Volume, by material and method

Ce4O4S3 (Pbam). Experiment gives 17.91 Å³/atom (diffraction). Calculations give 18.17 Å³/atom with r²SCAN.

C5H8O3 (C2/c). In the lab it is 8.71 Å³/atom (100 K, diffraction). Calculations give 8.311 Å³/atom with r2SCAN+D3(BJ), 8.17 Å³/atom with r2SCAN+rVV10 and 8.31 Å³/atom with rVV10.

ErCuS2 (Pnma). Experiment gives 20.58 Å³/atom (diffraction). Calculations give 19.92 Å³/atom with r2SCAN+rVV10 and 20.16 Å³/atom with r²SCAN.

C4H5O3F3 (C2). Experiment gives 10.18 Å³/atom (100 K, diffraction). Calculations give 9.48 Å³/atom with r2SCAN+rVV10.

C6H9BrINO (P21/c). In the lab it is 12.40 Å³/atom (200 K, diffraction). Calculations give 11.91 Å³/atom with r2SCAN+rVV10.

Fe4(PO4)3(OH)3 (C2/c). Measurements give 10.53 Å³/atom (diffraction) and 10.47 Å³/atom (diffraction). Calculations give 10.62 Å³/atom with r2SCAN+U.

FeC3O3Se (P-1). Experiment gives 17.62 Å³/atom (diffraction). Calculations give 16.41 Å³/atom with r2SCAN+rVV10.

TmCu2Ge2 (I4/mmm). Measurements give 16.46 Å³/atom (diffraction). Calculations give 16.29 Å³/atom with r²SCAN and 16.09 Å³/atom with r2SCAN+rVV10.